{"compound": "InTe", "space_group": "R-3m", "system": "-0.8% biaxial strain in the (0001) plane", "method": "r2SCAN+D3(BJ)", "volume per atom [Å^3/atom]": 36, "measured": "unstrained InTe (Fm-3m): volume = 29.22 Å³/atom (diffraction)"}
{"compound": "Sc4S2TeSeH4", "space_group": "C2/m", "method": "r²SCAN", "formation enthalpy [eV atom⁻¹]": -1.3}
{"compound": "L12 Pt3Cd", "system": "biaxially strained by -0.8% in the (001) plane", "method": "r²SCAN", "remark": "without LO-TO splitting", "highest phonon wavenumber at q = 0 (without LO–TO splitting) [cm^-1]": 191}
{"compound": "TaRu7", "space_group": "P-6m2", "method": "GGA-PBEsol", "softest optical mode frequency at q = 0 (negative if unstable) [cm^-1]": 48.34, "ab-plane electron-phonon resistivity at 300 K [μΩ·cm]": 11.48, "300 K lattice-scattering resistivity along c [μΩ·cm]": 27.76, "electron-phonon coupling strength λ": 0.614, "electronic mean free path ℓ at 300 K [nm]": 5.933}
{"compound": "K2CdSnS4", "space_group": "I-4, no. 82", "system": "external pressure of 1 GPa", "method": "GGA-PBEsol", "volume per atom [Å^3/atom]": 27}
{"compound": "Ta2O5 (tantala)", "space_group": "Cmmm, no. 65", "system": "biaxially strained by +3.6% in the (100) plane", "method": "HSE", "maximum first-shell bond length around oxygen [Å]": 2.301, "relative change in the (100) interplanar spacing [%]": -2.413}
{"compound": "La3Cd2Sn2", "space_group": "Immm, no. 71", "method": "HSE", "volume per atom [Å^3/atom]": 31}
{"compound": "Cr6AlGe", "space_group": "Pm-3", "system": "on the lattice of Mo6AlGe", "method": "r2SCAN+rVV10", "N(E) within ~0.2 eV of E_F [states/eV per atom]": 0.808}
{"compound": "Zn2SnTe2Se2", "space_group": "P2", "system": "at 2 GPa", "method": "r²SCAN", "maximum first-shell bond length around selenium [Å]": 2.572, "(V − V_0)/V_0 [%]": -4.622}
{"compound": "GdSH", "space_group": "P6_3/mmc, no. 194", "method": "GGA-PBEsol", "conduction-band effective mass [m0]": 0.80}
{"compound": "AgSn3", "space_group": "P4/mmm", "method": "HSE", "Debye temperature derived from elastic moduli [K]": 90.70}
{"compound": "Rb2K2CdSb2", "space_group": "R-3m, no. 166", "method": "GGA-PBEsol", "conduction-band effective mass [m0]": 0.22}